Calculated properties

Crystal  Symmetry  Functional  Remark  Theoretical E_g [eV]  lab value
CsHoZnTe3  Cmcm, orthorhombic  HSE  4f levels left out  2.16  band gap = 2.12 eV (orthorhombic, approximate)
Sr2Cu3O4Cl2  I4/mmm, tetragonal  r²SCAN  -  0.18  -
ZnPdF6  R-3, rhombohedral  HSE  -  3.79  -
ordered Sn0.25Si0.75O2  P3_221, trigonal  r²SCAN  -  4.33  -
Bi3InSe6  R3m  HSE  -  0.97  Bi1.5In0.5Se3 (alloy, R-3m): band gap = 0.6 eV (film, optical)
MgIn2SnAs4  I-42m  HSE  -  0.92  -
Ca2Au6Si3  P-62m  r²SCAN  -  0.00  -
Pb2PtO6  P4_2/mnm, tetragonal  HSE  -  0.85  -